Compound; Space group; System; Theory; Remark; Result; experimental value
ordered Ta0.25Nb0.75S2; R3m; -; PBE+D3(BJ); doubtful; density of states within about 0.4 eV of the Fermi energy 0.648 states/eV per atom; -
PdCoSi2; P21/m; -; WC; doubtful: it includes the strain energy of another functional's geometry; ΔEf -0.59 eV atom⁻¹; -
MgO; Pm-3n; -; r²SCAN; -; ΔEf -2.77 eV atom⁻¹; MgO (Fm-3m): formation enthalpy = -601.7 kJ/mol (298 K, Kubaschewski thermochemical tables)
magnesium metasilicate; Ibam; -; revPBE; -; calculated energy band gap 4.51 eV; MgSiO3 (enstatite, Pbca): band gap = 8.8 eV (300 K, normal-incidence specular reflectance)
La2Mn2O7; Fd-3m; -; LDA+U; -; max. atomic spin moment ms 3.082 μ_B; -
Ba2InVO6; P4/mmm; fixed Ba2InNbO6 cell; PBE; -; density of states within about 0.2 eV of the Fermi energy 0.117 states/eV per atom; -
ideal β-cristobalite GeO2; Fd-3m; -; PBEsol; -; volume per atom 20.9 Å³ per atom; GeO2 (P42/mnm): volume = 9.23 Å³/atom (diffraction)
ordered ReS0.5Se1.5; P3m1; -; LDA; -; density of states within about 0.2 eV of the Fermi energy 0.665 states/eV per atom; -
Fe3CoMn3; Cm; -; PBEsol; doubtful; "theoretical density 9.245 g/cm3; average nearest-neighbour interatomic distance 2.400 Å; cell length a 7.664 Å; cell parameter along the b axis 3.433 Å; lattice parameter c 5.396 Å; ∠(a, c) of the conventional cell 98.10 deg"; -
TiPtS2Se2; P-3m1; fixed SnPtS2Se2 cell; PBE+D3(BJ); -; calculated energy band gap 0.00 eV; -
W5Mo2N7; P-6m2; -; LAK; -; density of states within about 0.4 eV of the Fermi energy 0.513 states/eV per atom; -
PbSiC2; P-6m2; -; r²SCAN; doubtful: it includes the strain energy of another functional's geometry; ΔEf 1.61 eV atom⁻¹; -